Within DFT-PBE, Cu3ZnS4 (space group P4mm) (in the CdCu3S4 lattice) is found to have a mean density of states in a window of roughly ±0.2 eV centred on E_F of 0.368 states/eV per atom. Y2O3 (space group P6/mmm) (P321 before optimization) was studied in DFT-PBEsol (remark: without LO-TO splitting), where its highest-frequency Γ mode without LO–TO splitting equals 645 cm-1. Measurements on Y2O3 (Ia-3) find a highest zone-centre phonon of 592 cm⁻¹ (powder, Raman). NiFeMn (space group P3m1) (applied [0001]–[1-100] shear of +1.8%) was studied in MEAM (force field), where its strain energy E_s equals 0.538 meV per atom and its shearing stress (τ) equals 0.838 GPa. 3C-AlN (ε_biax = -1% in the (111) plane) was studied in MEAM (force field) (remark: without LO-TO splitting), where its highest-frequency Γ mode without LO–TO splitting equals 823 cm-1. Measurements on AlN (F-43m) find a highest zone-centre phonon of 646 cm⁻¹ (film, infrared spectroscopic ellipsometry). hexagonal close-packed Al was studied in DFT (LDA), where its cell volume per atom equals 16.1 Å3/atom. In the lab, Al (Fm-3m) shows a volume of 16.60 Å³/atom (diffraction). SnHf2GeO8 (space group Cmmm) (ε_biax = +0.5% in the (001) plane) was studied in MACE-MPA-0 (machine-learned potential), where its cell volume per atom equals 12.0 Å3/atom. SnTiSr2O6 (space group Fm-3m) was studied in HSEsol, where its computed smallest valence-to-conduction band gap at the same k-point equals 4.676 eV. Within DFT-PBEsol, CrN (space group P63mc) is found to have a formation energy of -0.75 eV per atom. Measurements on CrN (fcc, Fm-3m) find a formation enthalpy of -123.5 kJ/mol (298 K). HgSnSeTe (space group P4/mmm) was studied in DFT-PBEsol, where its formation energy equals -0.23 eV per atom. Within SevenNet-l3i5 (machine-learned potential), Al2BiLaO6 (space group P4/mmm) is found to have a polycrystalline shear modulus in the Voigt-Reuss-Hill approximation of 110.4 GPa, a Young's modulus (Voigt–Reuss–Hill average) of 280.9 GPa, an elastic stiffness coefficient c11 of 306.1 GPa, an elastic stiffness coefficient c12 of 158.1 GPa, an elastic stiffness coefficient c13 of 148.9 GPa and an elastic stiffness coefficient c33 of 323.5 GPa. Within DFT-PBE, TaCrN2 (space group P4/mmm) is found to have a formation energy of -0.72 eV per atom. Within PET-OMat-S+D3(BJ) (machine-learned potential), Ga3InTe2Se2 (space group P3m1) is found to have a formation energy of -0.40 eV per atom.